DFT results

* tetragonal SrC2 [I4/mmm]: DFT (PBEsol) cell volume per atom 19 Å³/atom [experiment: volume 19.09 Å³/atom (diffraction)]
* Ga4As3 [R-3m]: DFT-LDA (remark: doubtful: it includes the strain energy of another functional's geometry) formation energy from the elements -0.1 eV atom⁻¹
* W2Mo2S7Se [Pm]: GFN1-xTB (tight binding) m_h* (harmonic average over directions) 0.812 m_0, modulus of rigidity (Hill average) 33.06 GPa, aggregate Young's modulus Y (VRH) 82.96 GPa, isotropic Poisson ratio (VRH) 0.255
* CSi₃ [Pm]: DFT (r2SCAN) mean density of states in a window of roughly ±0.4 eV centred on E_F 0.156 states/eV per atom
* SSb₂SeTe [R3m], -2.25% (0001) biaxial strain, out-of-plane dimension fixed: PBE+D3(BJ) E_strained − E_unstrained 10.86 meV/atom, half-trace of the in-plane stress tensor (compression negative) -2.980 GPa
* In₂STe [Fmmm], biaxially strained by +2% in the (010) plane: DFT (PBEsol) theoretical VBM–CBM gap 0.0 eV
* Li5AsO [F-43m]: DFT (PBEsol) (remark: without LO-TO splitting) top zone-centre optical mode 862 cm⁻¹
* cubic PbZrO3 [Pm-3m]: BLYP electron effective mass 0.28 m_0
* alpha-germanium nitride, 4 GPa: HSE06@PBE theoretical VBM–CBM gap 3.9 eV
* CuNiSi₂ [Pmn2₁]: rSCAN mean density of states in a window of roughly ±0.2 eV centred on E_F 0.378 states/eV per atom
* BaO₆Sc₂Ti [Imm2]: DFT (PBEsol) electron effective mass 3.29 m_0
* Re₃S₄Se₂, 2D form: WC mean density of states in a window of roughly ±0.2 eV centred on E_F 0.417 states/eV per atom
* cubic diamond (carbon), -3% (001) biaxial strain, out-of-plane dimension fixed: LDA (VWN) electron effective mass 0.40 m_0 [experiment: unstrained C (diamond, Fd-3m): electron mass 0.386 m_e (single crystal, conductivity, time-resolved cyclotron resonance)]
* MgO₄Sn₃ [Pm], 2 GPa: DFT (PBE) ρ_calc 4.963 g cm⁻³, average nearest-neighbor distance 2.053 Å, Sn-site bond length averaged over the 4 nearest neighbours 2.400 Å
* NbO₈TaV₂ [Pm], biaxially strained by +1.5% in the (001) plane: MACE-MPA-0 (machine-learned potential) E_strained − E_unstrained 3.819 meV/atom, half-trace of the in-plane stress tensor (compression negative) 3.510 GPa
* Al₂AsP [P3m1], P3m1 chemical order, 33% hetero-pairs: DFT-LDA theoretical VBM–CBM gap 1.2 eV
* SnGeTe2 [Imma]: DFT (PBEsol) cell volume per atom 28 Å³/atom
* tetragonal barium peroxide [I4/mmm]: GLLB-SC electron effective mass 0.56 m_0
* BCoFe [Ima2]: DFT (PBE) (remark: doubtful: it includes the strain energy of another functional's geometry) formation energy from the elements -0.3 eV atom⁻¹
* PZT 50/50 [R3m]: DFT (r2SCAN) m_h* (harmonic average over directions) 0.666 m_0
* Fe₃MnNi₄ [I4/mmm], +1% uniaxial strain parallel to [001]: DFT (PBE) cell volume per atom 11 Å³/atom
* BrCsI₂Sn [P4/mmm], biaxially strained by +1.6% in the (001) plane: revPBE (remark: doubtful) E_strained − E_unstrained 2.827 meV/atom
* CoRh [R3̄m], 1.5 GPa: rSCAN mean density of states in a window of roughly ±0.2 eV centred on E_F 1.054 states/eV per atom, ⟨v_F⟩ 4.161 10⁵ m/s, spin polarisation in the vicinity of the Fermi level -61.47 %, largest local spin magnetic moment μ_spin 2.100 μB
* AlBN₂ [P3m1], 6 GPa: rev-vdW-DF2 relative change in volume ΔV/V_0 -2.578 %
* N₄Nb₃Ta [Pmm2], uniaxial ε_[010] = +3%, ε_⊥ = 0: SCAN (remark: doubtful) m_h* (harmonic average over directions) 0.208 m_0
* F₆MnNaV [P4₂nm], biaxially strained by +1% in the (001) plane: LAK net spin moment 0.8 μB per atom
* N₅Ti₃Zr₂ [I4/mmm], biaxially strained by +0.75% in the (001) plane: DFT (r2SCAN) theoretical VBM–CBM gap 0.0 eV
* PtPdIr2Si4 [Pm]: DFT (PBE) Ir-site bond length averaged over the 10 nearest neighbours 2.644 Å
* F₆FeLiTl₂ [P3̄m1]: DFT (r2SCAN) (remark: doubtful) m_h* (harmonic average over directions) 6.914 m_0
* Cu₇Ni [C2/m]: DFT (r2SCAN) (remark: doubtful: it includes the strain energy of another functional's geometry) formation energy from the elements 0.0 eV atom⁻¹
* AgLiSe [P4/mmm]: DFT (PBE) mean density of states in a window of roughly ±0.2 eV centred on E_F 0.166 states/eV per atom, ⟨v_F⟩ 4.844 10⁵ m/s
* CdMg₃S₂Se₂ [Cmm2], biaxially strained by -0.75% in the (001) plane: HSE06@PBE theoretical VBM–CBM gap 3.1 eV